| Formula | Space group | System | Theory | Atomic volume [Å3/atom] | expt. |
|---|---|---|---|---|---|
| InAl4Sb5 | I-4m2 | - | PET-OMAD-S (machine-learned potential) | 30.1 | - |
| Hf4CuGaC2 | P-6m2 | - | r²SCAN | 15.8 | - |
| BaSr3AsSe2I | Pm | - | r²SCAN | 34.6 | - |
| CuPO2 | I-42d | - | MACE-MPA-0 (machine-learned potential) | 11.8 | - |
| LiAgB2Se4 | I-4 | - | r²SCAN | 18.5 | - |
| SrGe2Br5Cl | Cm | - | r²SCAN+rVV10 | 31.1 | - |
| GaAl4AsSb4 | R3m | +3% biaxial strain in the (0001) plane | PBEsol | 29.1 | - |
| CsRbHCl | R3m | - | PBEsol | 33.4 | - |
| MgZnGe2As4 | I-4 | - | HSE06 | 23.8 | - |
| Ti4RhCu3 | P4mm | - | PBEsol | 14.1 | - |
| C15 YbCo2 | - | +2% biaxial strain in the (001) plane | SevenNet-0 (machine-learned potential) | 15.1 | unstrained YbCo2 (Fd-3m): volume 15.04 Å³/atom (diffraction) |
| MgAuPd2 | P4/mmm | - | EAM (force field) | 16.5 | - |